DFT results

Formula	Symmetry	Case	Method	Remark	Result	experimental value
NaAuF4	I4/mcm	neutral F interstitial, 24-atom cell, from the pure elements	r2SCAN+D3(BJ)	doubtful: it includes the strain energy of another functional's geometry	defect formation enthalpy ΔH_f 0.55 eV	-
rhombohedral In2NAs	R3m	neutral In vacancy (V_In) (3-fold site), 52-atom cell	PBE	-	density of states N(E) averaged over approximately E_F ± 0.4 eV 0.191 states/eV per atom	-
hexagonal WTaS4	P-6m2	neutral Ta vacancy (V_Ta), 24-atom cell, from the pure elements	r2SCAN	doubtful: it includes the strain energy of another functional's geometry	defect formation enthalpy ΔH_f 5.61 eV	-
rhombohedral TlGaTeS	R3m	-	PBEsol+D3(BJ)-ATM	-	atomic volume 26.0 Å3/atom	-
tetragonal ordered Hf0.5Zr0.5O2	I-4m2	neutral O vacancy (V_O) (next to 1 Hf and 2 Zr), 30-atom cell, from the pure elements	MACE-MPA-0+D3(BJ) (machine-learned potential)	-	defect formation enthalpy ΔH_f 6.18 eV	-
Pt3PdSi4	Pm	Ge substituting for Si (site 3 of 4), 1 in 16	PBEsol	-	lattice constant a 5.576 Å; b-axis lattice constant 3.588 Å; cell length c 5.954 Å; avg. dopant–NN distance (8 neighbors) 2.643 Å; ΔV_atom/V_atom 0.598 %	-
bct In	-	Ge at a substitutional site (Ge_In), 1 in 27	LDA	-	substitution energy E_sub 0.41 eV	-
CdSiSeTe2	R3m	sheet, 1 layer	LDA	-	ΔE_f -0.07 eV per atom	-
monoclinic In4Sn (010) surface	C2/m	3.6 Å film	PBE	doubtful	density of states N(E) averaged over approximately E_F ± 0.2 eV 0.401 states/eV per atom	-
rhombohedral CdZn4S3Te2 (11-20) surface	R3m	6.2 Å film	PBE	-	electron affinity χ 3.77 eV	-
monoclinic Li2MnO2F (010) surface	Cc	13.1 Å film	MS2	doubtful: it includes the strain energy of another functional's geometry	surface formation energy 1.29 J/m2	-
hexagonal CuTiSn	P63mc	-	PBE	-	atomic volume 17.1 Å3/atom	-
rutile TiO2	P42/mnm	(001) surface, 7.4 Å film	HSEsol	-	computed minimum direct band gap 3.117 eV	bulk TiO2 (rutile, P42/mnm): smallest direct gap 3.2 eV
tetragonal Rb2SnBr2Cl4	I4/mmm	-	r2SCAN	doubtful	directional harmonic mean hole mass ⟨1/m_h*⟩⁻¹ 1.258 m₀	-
SnSi3C4	R3m	-	PET-OMAD-S (machine-learned potential)	-	ΔE_f 0.11 eV per atom	-
BiSbSe2Te	R3m	sheet, 2 layers	HSE03	-	computed E_gap 0.82 eV	bulk BiSbSe2Te (tetradymite solid solution, R-3m): band gap 0.3 eV (77 K, scanning tunneling spectroscopy)
rhombohedral graphite (C)	-	2D form, 3 layers	rev-vdW-DF2	-	cleaving energy 0.38 J/m2	-
CoNi2Si6	Immm	Mn substituting for Co, 1 in 4	r2SCAN	-	density of states N(E) averaged over approximately E_F ± 0.4 eV 0.188 states/eV per atom	-
rhombohedral Co5Pd2	R-3m	-	PBE	-	lattice constant a 2.614 Å; cell length c 43.95 Å	-
orthorhombic W3Ge2Si4	Fmm2	-	SevenNet-0 (machine-learned potential)	without LO-TO splitting	highest optical phonon frequency at Γ 311 cm-1	-
tetragonal RuO2 (110) surface	I41/amd	6.7 Å film	PBEsol	-	surface formation energy 1.69 J/m2	-
Cu2InAlO4	P-6m2	Si substituting for Al, 16.7% Si	RPBE	-	computed occupied-unoccupied gap 0.000 eV	-
Ag2Cd	P63/mmc	-	PBE	-	atomic volume 20.0 Å3/atom	-
cubic Li3In (110) surface	Fm-3m	9.4 Å film	PBE	-	mean NN distance 2.828 Å; film thickness measured between the outermost atomic centers 7.406 Å; separation of the closest pair of atoms 2.788 Å	-